According to HSE06 hybrid DFT, Cs4BiTaCl12 (space group R-3m) has a calculated band gap of 2.0 eV.
According to HSE06@PBE, Cs2AgAsBr6 (space group Fm-3m) has a calculated band gap of 1.4 eV.
At the HSE06 hybrid DFT level, Pb6Sn2Se3Te5 (space group Amm2) (remark: doubtful: the step to a band edge, which was taken from another method's bands, may not hold here) shows a calculated band gap of 0.0 eV.
According to HSE06@PBE, a 2D sheet of HfSe2 (+1.6% in-plane uniaxial strain perpendicular to the shortest lattice vector) has a calculated band gap of 1.2 eV.
According to DFT-LDA, a 2D sheet of SnBiSbSe4 has a calculated band gap of 0.4 eV.
According to PW91, Ag5CuSn2 (space group Pmm2) (+1% uniaxial deformation along [010]) has a calculated band gap of 0.0 eV.
According to LDA (VWN), SnNbS2Se2 (space group P3m1) has a calculated band gap of 0.0 eV.
Experimentally, unstrained ZrNiSn (F-43m) has a band gap of 0.46 eV (activation of high-temperature resistivity). According to HSE06 hybrid DFT, ZrNiSn (space group F-43m) (lattice parameters set to ZrPtSn values) has a calculated band gap of 0.5 eV.
According to rev-vdW-DF2, PbSnCSe (space group R3m) has a calculated band gap of 0.2 eV.
According to r2SCAN+rVV10, Sc2InAl3Mg3O12 (space group Cm) has a calculated band gap of 4.3 eV.
At the SCAN level, Pb2NbZrO6 (space group P4/mmm) shows a calculated band gap of 0.0 eV.
According to PBE+D3(BJ), CuZnAs (space group F-43m) ((001) biaxial strain, ε = -2%) has a calculated band gap of 0.0 eV.
As measured, unstrained Ge2Sb2Te5 (amorphous) has an optical gap of 0.7 eV (approximate). According to HSE03, Ge2Sb2Te5 (space group Cm) (+3.6% biaxial strain in the (100) plane, other dimensions held) has a calculated band gap of 0.0 eV.
When HgI (I4/mmm) is measured, the band gap is 2.37 eV (at 300 K, by optical absorption, on a single crystal). According to PBE0@PBE, moschelite (HgI) (space group I4/mmm) (at p = 3 GPa) has a calculated band gap of 2.0 eV.
At the LAK level, PtPb (space group P63/mmc) (+1% biaxial strain in the (10-10) plane) shows a calculated band gap of 0.0 eV.
According to r2SCAN meta-GGA, LiBiPb2O6 (space group P4/mmm) (lattice parameters set to LiBiHf2O6 values) has a calculated band gap of 0.4 eV.
In experiments on unstrained SrTiO3 (cubic perovskite, Pm-3m), the band gap is 3.2 eV. At the GLLB-SC level, cubic SrTiO3 ((001) biaxial strain, ε = -0.8%) shows a calculated band gap of 4.0 eV.
According to r2SCAN meta-GGA, W2SeO9 (space group P4/mmm) (at p = 1.5 GPa) has a calculated band gap of 0.0 eV.
According to GFN1-xTB (tight binding), GeSi5N8 (space group R-3m) has a calculated band gap of 2.1 eV.
In experiments on GaAl2N3 (alloy, P63mc), the band gap is 4.87 eV (film, optical transmittance and reflectance). According to GW (G₀W₀@PBE), GaAl2N3 (space group P3m1) (+1.5% biaxial strain in the (10-10) plane) has a calculated band gap of 4.0 eV.
At the DFT (PBE) level, Hf3Ge3N8 (space group R3) shows a calculated band gap of 1.1 eV.
According to DFT-LDA, CeAg2Ga2 (space group I4/mmm) has a calculated band gap of 0.0 eV.
In experiments on ZnTe (F-43m), the band gap is 2.39 eV (2 K). At the revPBE level, ZnTe (space group P63mc) shows a calculated band gap of 1.5 eV.
According to HSE06 hybrid DFT, a 2D sheet of Sb2S3 has a calculated band gap of 1.8 eV.
According to r2SCAN meta-GGA, BaHfO2S (space group P4/mmm) (at 3 GPa) has a calculated band gap of 2.5 eV.
At the HSE06@PBE level, SnSi3 (space group R3m) (remark: doubtful: the step to a band edge, which was taken from another method's bands, may not hold here) shows a calculated band gap of 0.7 eV.
At the DFT (PBE) level, CoCu (space group P3m1) ((0001) biaxial strain, ε = +1.5%) shows a calculated band gap of 0.0 eV.
At the PBE+D3(BJ) level, CdIn2SiO6 (space group P-6m2) shows a calculated band gap of 0.0 eV.
In the lab, unstrained ScCuO2 (phase not stated) shows a band gap of 3.5 eV. According to B3LYP, hexagonal delafossite ScCuO2 ((10-10) biaxial strain, ε = -2.4%) has a calculated band gap of 4.0 eV.
According to PBE+D3(BJ), HfTiSe4 (space group P-3m1) has a calculated band gap of 0.0 eV.
According to revTPSS, Ba2HfZrO6 (space group P4/mmm) has a calculated band gap of 3.4 eV.
At the DFT (PBE) level, SnSiO4 (space group F-43m) shows a calculated band gap of 2.8 eV.